Calculated properties

We ran GGA-PBEsol on HgZnSTe (space group R3m, No. 160) and found that its elastic constant C44 is 17.25 GPa, its Poisson's ratio (Hill average) is 0.334, its longitudinal speed of sound in a polycrystal is 3.513 km/s, its transverse speed of sound in a polycrystal is 1.754 km/s and its elastic Debye temperature is 196.3 K.

When wurtzite InN (space group P63mc) is calculated with PET-OMAD-S (machine-learned potential), the elastic constant C44 is 42.76 GPa, the Poisson's ratio (Hill average) is 0.333, the Vickers hardness (empirical estimate) is 7.323 GPa, the longitudinal speed of sound in a polycrystal is 5.305 km/s, the transverse speed of sound in a polycrystal is 2.654 km/s and the elastic Debye temperature is 355.2 K. In experiments on InN (P63mc), the Vickers hardness is 11.2 GPa and the Debye temperature is 660 K (wurtzite, calorimetric, calorimetry). In experiments on InN (P63mc), the C44 is 55 GPa (film, grazing-incidence inelastic x-ray scattering).

When InScN₂ (space group P3m1, No. 156) is calculated with PET-OMat-S (machine-learned potential), the elastic constant C44 is 48.79 GPa, the Poisson's ratio (Hill average) is 0.327, the longitudinal speed of sound in a polycrystal is 6.179 km/s, the transverse speed of sound in a polycrystal is 3.134 km/s and the elastic Debye temperature is 421.4 K.

When B1 HfN is calculated with GGA-PBE, the elastic constant C44 is 120.1 GPa, the Poisson's ratio (Hill average) is 0.255, the longitudinal speed of sound in a polycrystal is 5.945 km/s, the transverse speed of sound in a polycrystal is 3.411 km/s and the elastic Debye temperature is 497.5 K. As measured, it has a C44 of 150 GPa (rock salt), a Poisson's ratio of 0.28 (sound velocity) and a Debye temperature of 421 K (B1, calorimetric, computed per mole of metal atoms only, low-temperature specific heat).

We ran PET-OMAD-S (machine-learned potential) on Ge₃Sn (space group P4̄m2, No. 115) and found that its elastic constant C44 is 36.06 GPa, its Poisson's ratio (Hill average) is 0.278, its Vickers hardness (empirical estimate) is 4.314 GPa, its longitudinal speed of sound in a polycrystal is 4.131 km/s, its transverse speed of sound in a polycrystal is 2.289 km/s and its elastic Debye temperature is 257.5 K.

When bromellite (BeO) (at 6 GPa) is calculated with PET-OMAD-S (machine-learned potential), the elastic constant C44 is 126.2 GPa, the Poisson's ratio (Hill average) is 0.238, the longitudinal speed of sound in a polycrystal is 11.86 km/s, the transverse speed of sound in a polycrystal is 6.954 km/s and the elastic Debye temperature is 1218 K. Measurements on BeO (P63mc) at ambient pressure find a Poisson's ratio of 0.26 (ceramic, 99.5% BeO), a longitudinal speed of sound of 11.54 km/s (ceramic, 5.6% voids) and a Debye temperature of 1173 K. Measurements on BeO (bromellite, P63mc) at ambient pressure find a C44 of 147.7 GPa (single crystal). Measurements on BeO (wurtzite, P63mc) at ambient pressure find a transverse speed of sound of 7.411 km/s (298 K, Hill average from single-crystal constants, ultrasonic pulse).

When CdHgSSe (space group P3m1, No. 156) is calculated with WC, the elastic constant C44 is 10.64 GPa, the Poisson's ratio (Hill average) is 0.401, the longitudinal speed of sound in a polycrystal is 3.398 km/s, the transverse speed of sound in a polycrystal is 1.384 km/s and the elastic Debye temperature is 155.5 K.

When CoAuAl₂ (space group Fm3̄m, No. 225) is calculated with r2SCAN meta-GGA, the elastic constant C44 is 83.03 GPa, the Drude plasma energy (mean over directions) is 5.992 eV, the resistivity times mean free path, ρλ (mean over directions) is 8.242 10⁻¹⁶ Ω m² and the Poisson's ratio (Hill average) is 0.420.

When CoCuAl₂ (space group Fm3̄m, No. 225) is calculated with r2SCAN meta-GGA, the elastic constant C44 is 127.2 GPa, the Drude plasma energy (mean over directions) is 6.288 eV, the resistivity times mean free path, ρλ (mean over directions) is 7.888 10⁻¹⁶ Ω m², the Poisson's ratio (Hill average) is 0.303, the longitudinal speed of sound in a polycrystal is 6.604 km/s and the transverse speed of sound in a polycrystal is 3.511 km/s.

When Ti₂HfCN₂ (space group P3m1, No. 156) is calculated with PET-OMat-S (machine-learned potential), the elastic constant C44 is 171.3 GPa, the Poisson's ratio (Hill average) is 0.234, the longitudinal speed of sound in a polycrystal is 7.560 km/s, the transverse speed of sound in a polycrystal is 4.452 km/s and the elastic Debye temperature is 669.1 K.

When Al₂PN (space group P4̄m2, No. 115) is calculated with GGA-PBE, the elastic constant C44 is 86.92 GPa, the Poisson's ratio (Hill average) is 0.279, the Vickers hardness (empirical estimate) is 9.274 GPa, the longitudinal speed of sound in a polycrystal is 8.571 km/s, the transverse speed of sound in a polycrystal is 4.744 km/s and the elastic Debye temperature is 637.3 K.

When VRuSi (space group F4̄3m, No. 216) is calculated with GGA-PBEsol, the elastic constant C44 is 47.45 GPa, the Poisson's ratio (Hill average) is 0.407, the longitudinal speed of sound in a polycrystal is 6.173 km/s, the transverse speed of sound in a polycrystal is 2.440 km/s and the elastic Debye temperature is 333.0 K.

When TaMoN₂ (space group P6̄m2, No. 187) is calculated with PET-OMAD-S (machine-learned potential), the elastic constant C44 is 256.6 GPa, the Poisson's ratio (Hill average) is 0.247, the longitudinal speed of sound in a polycrystal is 6.993 km/s, the transverse speed of sound in a polycrystal is 4.053 km/s and the elastic Debye temperature is 617.3 K.

When α-Ti (space group P6₃/mmc, No. 194) is calculated with PET-OMAD-S (machine-learned potential), the elastic constant C44 is 41.94 GPa, the Poisson's ratio (Hill average) is 0.308, the longitudinal speed of sound in a polycrystal is 6.020 km/s, the transverse speed of sound in a polycrystal is 3.168 km/s and the elastic Debye temperature is 412.5 K. In the lab, it shows a C44 of 47 GPa (hcp, single crystal), a Poisson's ratio of 0.31 (polycrystal, 298 K, typical value, isotropic), a longitudinal speed of sound of 6070 m/s (298 K), a transverse speed of sound of 3.2 km/s (293 K) and a Debye temperature of 430 K (hcp).

When body-centered cubic Na is calculated with DFT-LDA, the elastic constant C44 is 7.09 GPa and the Poisson's ratio (Hill average) is 0.348. Measurements on it find a C44 of 4.19 GPa (cubic, single crystal, 299 K) and a Poisson's ratio of 0.34 (bcc, 298 K, annealed).

We ran SevenNet-0 (machine-learned potential) on LiO3Br (space group R3m) and found that its elastic constant C44 is 1.68 GPa and its Poisson's ratio (Hill average) is 0.359.

When Hf₂TiC₃ (space group P3̄m1, No. 164) is calculated with PET-MAD-S 1.6 (machine-learned potential), the elastic constant C44 is 185.6 GPa, the Poisson's ratio (Hill average) is 0.184, the longitudinal speed of sound in a polycrystal is 6.643 km/s, the transverse speed of sound in a polycrystal is 4.133 km/s and the elastic Debye temperature is 596.5 K.

When AlB2-type LuB₂ is calculated with PET-OMAD-S (machine-learned potential), the elastic constant C44 is 148.6 GPa, the Poisson's ratio (Hill average) is 0.197, the longitudinal speed of sound in a polycrystal is 5.997 km/s, the transverse speed of sound in a polycrystal is 3.683 km/s and the elastic Debye temperature is 545.5 K.

We ran PET-OMAD-S (machine-learned potential) on Ge3Si (space group P-4m2) and found that its elastic constant C44 is 53.03 GPa, its Poisson's ratio (Hill average) is 0.247, its Vickers hardness (empirical estimate) is 6.450 GPa, its longitudinal speed of sound in a polycrystal is 5.226 km/s, its transverse speed of sound in a polycrystal is 3.031 km/s and its elastic Debye temperature is 357.6 K.

We ran PET-OMat-S (machine-learned potential) on TiMo₅Pt₂ (space group P4̄m2, No. 115) and found that its elastic constant C44 is 50.71 GPa, its Poisson's ratio (Hill average) is 0.360, its longitudinal speed of sound in a polycrystal is 5.202 km/s, its transverse speed of sound in a polycrystal is 2.431 km/s and its elastic Debye temperature is 325.5 K.

We ran GGA-PBEsol on full-Heusler ZrNi₂In and found that its elastic constant C44 is 77.75 GPa, its Poisson's ratio (Hill average) is 0.329, its longitudinal speed of sound in a polycrystal is 5.175 km/s, its transverse speed of sound in a polycrystal is 2.612 km/s and its elastic Debye temperature is 352.6 K.

When InCu₂Sb (space group P6̄m2, No. 187) is calculated with PET-OMat-S (machine-learned potential), the elastic constant C44 is 41.08 GPa, the Poisson's ratio (Hill average) is 0.334, the longitudinal speed of sound in a polycrystal is 3.926 km/s, the transverse speed of sound in a polycrystal is 1.959 km/s and the elastic Debye temperature is 244.7 K.

We ran PET-OMAD-S (machine-learned potential) on theta-Al2Cu (space group I4/mcm) (at 1.5 GPa) and found that its elastic constant C44 is 31.22 GPa, its Poisson's ratio (Hill average) is 0.346, its longitudinal speed of sound in a polycrystal is 5.893 km/s, its transverse speed of sound in a polycrystal is 2.856 km/s and its elastic Debye temperature is 394.1 K. When Al2Cu (I4/mcm) at ambient pressure is measured, the Poisson's ratio is 0.34 (4.2 K, ultrasonic pulse-echo) and the Debye temperature is 402 K (single crystal, from elastic constants, pulse-echo-overlap elastic constants at 4.2 K).

We ran PET-OMAD-S (machine-learned potential) on wurtzite AlN (space group P63mc) (at 5 GPa) and found that its elastic constant C44 is 106.3 GPa, its Poisson's ratio (Hill average) is 0.267, its longitudinal speed of sound in a polycrystal is 10.62 km/s, its transverse speed of sound in a polycrystal is 5.986 km/s and its elastic Debye temperature is 913.8 K. Experiment gives AlN (P63mc) at ambient pressure a Poisson's ratio of 0.25 (ceramic, 298 K), a transverse speed of sound of 6.27 km/s (typical polycrystalline ceramic, density 3.23 g/cm3) and a Debye temperature of 1150 K (298 K). Experiment gives AlN (wurtzite, P63mc) at ambient pressure a C44 of 125 GPa (298 K) and a longitudinal speed of sound of 10127 m/s.

When HgZnTe₂ (space group R3m, No. 160) is calculated with GGA-PBEsol, the elastic constant C44 is 16.02 GPa, the Poisson's ratio (Hill average) is 0.327, the longitudinal speed of sound in a polycrystal is 3.142 km/s, the transverse speed of sound in a polycrystal is 1.593 km/s and the elastic Debye temperature is 168.9 K.

We ran PET-MAD-S 1.6 (machine-learned potential) on TaNb₂C₃ (space group P3̄m1, No. 164) and found that its elastic constant C44 is 184.0 GPa, its Poisson's ratio (Hill average) is 0.269, its longitudinal speed of sound in a polycrystal is 6.446 km/s, its transverse speed of sound in a polycrystal is 3.624 km/s and its elastic Debye temperature is 535.5 K.

We ran PET-MAD-S 1.6 (machine-learned potential) on YScGaN₃ (space group P3m1, No. 156) and found that its elastic constant C44 is 85.50 GPa, its Poisson's ratio (Hill average) is 0.305, its longitudinal speed of sound in a polycrystal is 7.177 km/s, its transverse speed of sound in a polycrystal is 3.800 km/s and its elastic Debye temperature is 556.8 K.

We ran PET-OMAD-S (machine-learned potential) on GaBP₂ (space group R3m, No. 160) and found that its elastic constant C44 is 58.04 GPa, its Poisson's ratio (Hill average) is 0.251, its Vickers hardness (empirical estimate) is 9.788 GPa, its longitudinal speed of sound in a polycrystal is 7.159 km/s, its transverse speed of sound in a polycrystal is 4.128 km/s and its elastic Debye temperature is 546.7 K.

We ran r2SCAN meta-GGA on CsCl-type ScRu and found that its elastic constant C44 is 43.80 GPa, its Drude plasma energy (mean over directions) is 7.594 eV, its resistivity times mean free path, ρλ (mean over directions) is 6.562 10⁻¹⁶ Ω m², its Poisson's ratio (Hill average) is 0.335, its longitudinal speed of sound in a polycrystal is 5.512 km/s and its transverse speed of sound in a polycrystal is 2.748 km/s.

We ran PET-OMAD-S (machine-learned potential) on GaAl₂N₃ (space group P3m1, No. 156) and found that its elastic constant C44 is 94.95 GPa, its Poisson's ratio (Hill average) is 0.259, its Vickers hardness (empirical estimate) is 16.50 GPa, its longitudinal speed of sound in a polycrystal is 8.889 km/s, its transverse speed of sound in a polycrystal is 5.071 km/s and its elastic Debye temperature is 759.3 K.

When HfGeS (space group P4/nmm, No. 129) is calculated with GGA-PBEsol, the elastic constant C44 is 81.77 GPa, the highest zone-centre vibration of the computed cell is 316.4 cm⁻¹, the Poisson's ratio (Hill average) is 0.231, the longitudinal speed of sound in a polycrystal is 5.308 km/s, the transverse speed of sound in a polycrystal is 3.140 km/s and the elastic Debye temperature is 403.9 K.

We ran r2SCAN meta-GGA on Au and found that its elastic constant C44 is 26.14 GPa, its Drude plasma energy (mean over directions) is 9.129 eV, its resistivity times mean free path, ρλ (mean over directions) is 8.536 10⁻¹⁶ Ω m², its Poisson's ratio (Hill average) is 0.443, its longitudinal speed of sound in a polycrystal is 3.097 km/s and its transverse speed of sound in a polycrystal is 0.992 km/s. Experiment gives it a C44 of 42.1 GPa (cubic, single crystal), a plasma energy of 8.7 eV, a Poisson's ratio of 0.44 (fcc), a longitudinal speed of sound of 3.24 km/s (polycrystal, 295 K) and a transverse speed of sound of 1220 m/s.